AuCu3-type YPd3: calculated and measured properties

Lattice constant a: calculated: PBE0 4.098 Å; SCAN 4.08 Å; LDA 4.016 Å; GGA-PBEsol 4.058 Å; HSE 4.096 Å; r2SCANh 4.088 Å; r²SCAN 4.098 Å; rev-vdW-DF2 4.095 Å; GGA-PBE 4.128 Å; r2SCAN0 4.08 Å; r2SCAN+rVV10 4.076 Å; MS2 4.075 Å; LAK 4.196 Å; PBE+D3 4.069 Å | expt.: 4.069 Å; 4.076 Å (ordered Cu3Au type); 4.074 Å (AuCu3 I type (L1_2))
Debye temperature: calculated: PET-OMat-S (machine-learned potential) 286.2 K; r²SCAN 315.4 K; rev-vdW-DF2 316.6 K; PET-OMAD-S (machine-learned potential) 309.8 K; LDA 331 K; GGA-PBEsol 325.9 K | expt.: 312 K (polycrystal, calorimetric, low-temperature specific heat)